Task: estimate the r²SCAN+U result for Cu₂NiTeO₆ (space group I2₁2₁2₁).
Answer: computed smallest valence-to-conduction band separation at the same k-point 1.74 eV

Task: estimate the r²SCAN+U ΔSCF, scaled to measurement result for YAlSiO5 (space group Pbam).
Answer: estimated energy of the first Ce³⁺ 4f–5d absorption band 3.29 eV

Task: estimate the hybrid DFT (HSE06) result for Ba₃Sc(BO₃)₃ (space group R3̄).
Answer: computed smallest valence-to-conduction band separation at the same k-point 6.34 eV and computed band gap with SOC 6.26 eV

Q: What does r²SCAN+rVV10 give for the (001) surface plane of RbSH (space group P2₁/m)?
A: The γ_surf is 0.2 J/m2.

Q: What does r²SCAN+U give for Sr₇Cu₁₆MgO₂₄ (space group Cm)?
A: The highest magnetic moment on any atom is 0.60 Bohr magnetons and the magnetization is 0.00 T.

Task: estimate the vdW-DF-cx result for ScSe3 (space group Cmcm).
Answer: exfoliation energy per unit area 26.2 meV Å⁻², IP of the freestanding monolayer 5.21 eV, net magnetic moment per unit area of a freestanding monolayer 0 μB per nm², computed band gap shift of the free-standing single layer relative to the bulk 0.00 eV and vacuum-level shift from one side of a freestanding layer to the other 0.00 eV

Q: What does DFT (r2SCAN) give for Pd4Zn3Al (space group I4/mmm)?
A: The atomic volume is 14 Å3/atom.

Q: What does DD-r²SCANH with spin-orbit coupling give for AgCuIn₂S₄ (space group I4̄)?
A: The difference between the lowest direct and fundamental band gaps (E_dir − E_g) in DD-r2SCANH is 0.00 eV.

Q: What does DFT (r2SCAN) give for the (011̄2) surface plane of Ga₂Hf₅N₃ (space group R3̄m)?
A: The CO adsorption energy (r2SCAN) is -1.871 eV.

Q: What does DFT (r2SCAN) give for the (100) surface of Ti3AlC (space group Pm-3m) (remark: on the TiAl side of (100), with the saddle 0.17 eV below the gas)?
A: The ΔE‡_diss from H₂(g) (r²SCAN) is 0 eV.

Q: What does DFT (PBEsol) give for the (0001) surface plane of Li₂Cu₃Ga (space group R3̄m)?
A: The γ_surf is 1.2 J/m2.

Q: What does DFT (r2SCAN) give for C15 LaAl₂ (face: (1 1 0))?
A: The γ_(110) for the most stable termination is 1.15 J/m2.

Q: What does an optimally tuned hybrid (PBE-based, with a spin-orbit correction) give for TlSnPS₄ (space group Pna2₁)?
A: The computed difference between the minimum direct gap and the fundamental gap with the optimally tuned hybrid functional is 0.00 eV.

Task: estimate the RPBE result for the (110) surface plane of Heusler Co₂MnGe.
Answer: E_ads(O) from RPBE -0.388 eV

Task: estimate the r²SCAN, harmonic result for La₂NiPt (space group Amm2).
Answer: min. optical phonon freq. at Γ (DFT-r2SCAN, neg. if imag.) 73 1/cm, largest vibrational wavenumber at the Brillouin-zone centre (r2SCAN, LO shift omitted) 127 1/cm, r2SCAN frequency of the softest cell-doubling mode (imaginary shown as negative) 32 1/cm, largest-magnitude imaginary frequency in the r2SCAN phonon spectrum (shown as negative, 0 if none) 0 1/cm, maximum phonon frequency (r2SCAN) 154 1/cm and ⟨ω_ph⟩ (r2SCAN) 85 1/cm

Q: What does DFT (r2SCAN) give for the (100) surface plane of Cu₂CdSnTe₂S₂ (space group C2)?
A: The ionisation energy is 4.9 eV.

Q: What does DFT (r2SCAN) give for interstitial He in antiperovskite Sc3InN (space group Pm-3m)?
A: The He binding energy (one added atom) is -2.77 eV, the V(host + one He atom) − V(host) is 6.5 Å³ and the change in total magnetic moment of the cell on adding one He atom is 0.00 Bohr magnetons.

Q: What does DFT (r2SCAN) give for ZrNi₃Ga₂ (space group P3̄m1)?
A: The atomic volume is 14 Å3/atom.

Task: estimate the RPBE result for the (100) surface of CrGa2 (space group P4/mmm).
Answer: E_ads(H) from RPBE -0.42 eV, energy of adsorption of OH (GGA-RPBE) -0.711 eV and DFT-RPBE adsorption energy of atomic hydrogen minus that of OH 0.29 eV

Q: What does DFT (r2SCAN) give for Ti₄InN (space group Cmcm)?
A: The magnetic moment per atom is 0.0 μB/atom.

Q: What does r²SCAN, against HSE06's band edges give for silver at the zinc position in Zn₂SiO₄-IV?
A: The donor level below the CBM is 3.60 eV, the acceptor CTL w.r.t. VBM is 2.36 eV and the depth of the deepest CTL from the closest band edge is 2.29 eV.

Q: What does r²SCAN+rVV10 give for Ti₄Zn₃Al (space group Pmmm)?
A: The atomic volume is 15 Å3/atom.

Q: What does PBE0 give for fergusonite LaNbO₄?
A: The computed smallest valence-to-conduction band separation at the same k-point is 6.27 eV, the mass per unit volume is 5.88 g/cm³ and the E_compound − E_competing phases is -85 meV per atom.
Experimentally, LaNbO4 (C2/c) has an optical gap of 4.35 eV (from a fit that allows for excitons, at an unstated temperature, by diffuse reflectance, on a powder) and a density of 5.906 g/cm³ (monoclinic, powder, X-ray density, XRD unit cell).

Q: What does DFT (r2SCAN) give for Mn₃WO₆ (space group R3̄)?
A: The mass per unit volume is 6.31 g/cm³, the E_compound − E_competing phases is 29 meV per atom and the cohesive energy is 5.59 eV/atom.

Task: estimate the hybrid DFT (HSE06) result for CaLa₇Ta₈O₈N₁₆ (space group P1).
Answer: mass per unit volume 8.90 g/cm³ and E_compound − E_competing phases 81 meV per atom

Q: What does DFT (r2SCAN) give for Sc₃Hf₄N₈ (space group C2/m)?
A: The surface energy of the most stable facet and termination in the N-rich limit is 1.20 J/m2 and the electron work function for the energetically most favorable surface orientation and termination in the nitrogen-rich limit is 2.88 eV.

Task: estimate the r²SCAN+rVV10 result for CsMnAs (space group P4/nmm).
Answer: atomic volume 28 Å3/atom

Task: estimate the OFR2 result for hydrogen at an interstitial site in TiNiP (space group Pnma).
Answer: H binding energy (one added atom) -0.60 eV, V(host + one H atom) − V(host) 2.5 Å³ and change in total magnetic moment of the cell on adding one H atom 0.00 Bohr magnetons

Task: estimate the r²SCAN+rVV10 result for ordered CdTe₀.₂S₀.₈ (space group I4̄m2).
Answer: shear modulus 15 GPa and Young's modulus E 41 GPa

Q: What does DFT (r2SCAN) give for LiAl₇Ti₈N₁₆ (space group P1̄)?
A: The mass per unit volume is 4.67 g/cm³, the E_compound − E_competing phases is 191 meV per atom, the cohesive energy is 5.97 eV/atom and the Fermi-level density of states is 0.28 per eV per atom.

Task: estimate the DFT (r2SCAN) result for the (100) surface plane of Pb₃Fe₂Te₂O₁₂ (space group Cc) (remark: may be polar).
Answer: γ_surf 0.8 J/m2

Q: What does DFT (r2SCAN) give for Bi2SbSe3 (space group P-3m1)?
A: The energy cost of the most favourable interchange of two atoms of different species is 0.39 eV.